| Crystal | Space group | System | Method | Volume [Å³/atom] | measured |
|---|---|---|---|---|---|
| BaIn2Ir | Cmcm | spin-paired calculation | r2SCAN | 26.3 | BaIn2Ir (Cmcm): volume 25.71 Å³/atom (diffraction) |
| Mn2NaO4 | Imma | - | r2SCAN | 11.0 | - |
| Cu3Au-type PbPd3 | - | - | r2SCAN | 16.9 | volume 16.16 Å³/atom (diffraction) |
| Br2Sr | P2_1/c | - | r2SCAN | 34.4 | Br2Sr (P4/n): volume 32.08 Å³/atom (diffraction) |
| U2Rh2Sn | P4/mbm | - | PBE | 20.7 | - |
| LaMg2Pd | Cmcm | - | PBE | 24.0 | - |
| F6MnRb4 | P4/mmm | - | r²SCAN+U | 19.7 | - |
| Mg2ZnF6 | P42/mnm | - | PBE | 11.7 | - |